{"compound": "LaPtIn3", "space_group": "I4mm", "method": "HSE06", "theoretical band-gap energy [eV]": 0.0}
{"compound": "TiSeTe", "space_group": "P-3m1, trigonal", "method": "r²SCAN+D3(BJ)", "remark": "without LO-TO splitting", "highest-frequency Γ mode without LO–TO splitting [cm^-1]": 302}
{"compound": "Hf₃S₄Se₂", "space_group": "P31m, trigonal", "method": "vdW-DF3-opt1", "mean atomic volume [A^3/atom]": 23}
{"compound": "MgY2Cu", "space_group": "P4/mmm", "system": "on the lattice of MgY2Ag", "method": "r2SCAN", "mean nearest-neighbor separation [Å]": 3.158, "mean distance between the copper site and the 8 closest atoms [Å]": 3.092}
{"compound": "wolframite-type InTaO₄", "system": "applied [100]–[010] shear of +2.25%", "method": "HSE06", "theoretical direct band gap [eV]": 5.476}
{"compound": "GaAl₃P₃Sb", "space_group": "Pmm2, orthorhombic", "method": "LAK", "remark": "doubtful: it includes the strain energy of another functional's geometry", "formation energy from the elements [eV atom⁻¹]": -0.5}
{"compound": "Pb₂ZrTiO₆", "space_group": "Cm, monoclinic", "system": "-4.5% (010) biaxial strain", "method": "PBEsol", "lowest Γ-point phonon frequency excluding acoustic modes (imaginary reported as negative) [cm^-1]": 22.01}
{"compound": "Pb₂Sn₂Te₃Se", "space_group": "Cm, monoclinic", "method": "r2SCAN", "formation energy from the elements [eV atom⁻¹]": -0.4}
{"compound": "Cd5ZnSSe5", "space_group": "R3", "system": "-1% biaxial strain in the (0001) plane", "method": "PET-OMAD-S (machine-learned potential)", "mean atomic volume [A^3/atom]": 26}
{"compound": "MgZnGeSe₄", "space_group": "I-4, tetragonal", "method": "r2SCAN", "bulk modulus [GPa]": 38}
{"compound": "SnGeSi₂O₈", "space_group": "C2/m, monoclinic", "method": "PBEsol", "S-wave velocity of the polycrystalline material [km s⁻¹]": 5.105, "Debye temperature from elastic constants [K]": 804.0}
{"compound": "BaSe₃", "space_group": "P-42₁m, tetragonal", "system": "+2.4% strain applied along the [100] axis", "experimental value": "unstrained BaSe3 (P-421m): band gap = 1.6 eV (powder, optical absorption edge)", "method": "r2SCAN", "theoretical band-gap energy [eV]": 1.2}
{"compound": "Hf₆PtAl₂", "space_group": "P-62m, hexagonal", "system": "-1% (11-20) biaxial strain", "method": "r2SCAN", "lowest Γ-point phonon frequency excluding acoustic modes (imaginary reported as negative) [cm^-1]": 84.22}
{"compound": "beta-Ti3Au", "space_group": "Pm-3n", "experimental value": "volume = 16.54 Å³/atom (diffraction)", "method": "MACE-MPA-0 (machine-learned potential)", "mean atomic volume [A^3/atom]": 16}
{"compound": "HP-Bi₂O₃", "space_group": "P31c, trigonal", "system": "+1.6% (0001) biaxial strain", "method": "r2SCAN", "elastic strain energy [meV/atom]": 2.765, "direction-averaged in-plane stress σip (positive for tension) [GPa]": 1.627}
{"compound": "SnSiO4", "space_group": "Cmmm", "system": "+2% uniaxial strain along [001], other dimensions held", "method": "PBEsol", "theoretical band-gap energy [eV]": 1.8}
{"compound": "Si₂CGe", "space_group": "I-42d, tetragonal", "method": "r2SCAN", "a [Å]": 4.971, "c-axis lattice parameter [Å]": 9.643, "theoretical density [g/cm³]": 3.925, "mean nearest-neighbor separation [Å]": 2.049, "minimum distance from Ge to its nearest neighbors [Å]": 2.352, "longest Ge–X distance (X = first-shell neighbor) [Å]": 2.352}
{"compound": "Fr₃Cs₂HBr₄", "space_group": "C2/m, monoclinic", "method": "AM05", "remark": "doubtful", "harmonic mean of the directional hole effective masses [m0]": 2.706}
{"compound": "SrZn3Ag2", "space_group": "P6/mmm", "method": "OFR2", "formation energy from the elements [eV atom⁻¹]": -0.2}
{"compound": "ZrSSe", "space_group": "P63mc", "method": "r²SCAN+D3(BJ)", "formation energy from the elements [eV atom⁻¹]": -1.7}
{"compound": "In3Ga2Al2P7", "space_group": "R3m", "method": "LDA", "mean atomic volume [A^3/atom]": 22}
{"compound": "Ti2Ni5Pd", "space_group": "C222", "method": "PBEsol", "remark": "doubtful: it relaxed to a cell whose proportions differ from the given one's by over 8%", "formation energy from the elements [eV atom⁻¹]": -0.5}
{"compound": "Ca₂MnN₂", "space_group": "C2/m, monoclinic", "method": "r2SCAN", "remark": "not the ground state; doubtful: the cell isn't fully relaxed", "net magnetization [μ_B/atom]": 0.6}
{"compound": "LaY4Au", "space_group": "P4/mmm", "method": "SevenNet-0 (machine-learned potential)", "formation energy from the elements [eV atom⁻¹]": -0.3}
{"compound": "RbInF₂Cl₂", "space_group": "P4/mmm, tetragonal", "method": "PBEsol+D3(BJ)", "median of the energy distribution of optical transitions [eV]": 9.903}
{"compound": "RuPt₂Al₄", "space_group": "R-3m, rhombohedral", "system": "+2% strain applied along the [0001] axis", "method": "HSE06", "mean atomic volume [A^3/atom]": 15}
{"compound": "InB₆P₇", "space_group": "Imm2, orthorhombic", "method": "MACE-MPA-0 (machine-learned potential)", "lowest Γ-point phonon frequency excluding acoustic modes (imaginary reported as negative) [cm^-1]": 54.71}
{"compound": "Fr₆H₂Br₃Cl", "space_group": "Cm, monoclinic", "method": "PBEsol", "mean electronic dielectric constant ε∞": 2.960, "direction-averaged n(0)": 1.720}
{"compound": "K4HCl2Br", "space_group": "P2/m", "method": "PBEsol", "bulk modulus [GPa]": 16}
{"compound": "Sr₃Ca₃CoCu₂Al₃", "space_group": "Cm, monoclinic", "system": "under an applied pressure of 0.5 GPa", "method": "PBEsol", "lowest Γ-point phonon frequency excluding acoustic modes (imaginary reported as negative) [cm^-1]": 68.05}
{"compound": "Ni₃CuAl₄", "space_group": "P4/mmm, tetragonal", "method": "PBEsol", "remark": "without LO-TO splitting", "highest-frequency Γ mode without LO–TO splitting [cm^-1]": 370}
{"compound": "Rb₂CdZnP₂", "space_group": "P-6m2, hexagonal", "method": "r2SCAN", "theoretical density [g/cm³]": 4.011, "mean nearest-neighbor separation [Å]": 2.854, "a [Å]": 4.271, "c-axis lattice parameter [Å]": 10.77, "mean distance between the phosphorus site and the 3 closest atoms [Å]": 2.466}